How well do first-principles methods describe Tb3GaO6 (Cmc21)?

### Volume
| source | value | notes |
|---|---|---|
| r2SCANh | 13.36 Å³/atom | calculated |
| hybrid DFT (HSE06) | 13.44 Å³/atom | calculated |
| DFT (r2SCAN) | 13.43 Å³/atom | calculated |
| measured | 13.64 Å³/atom | diffraction |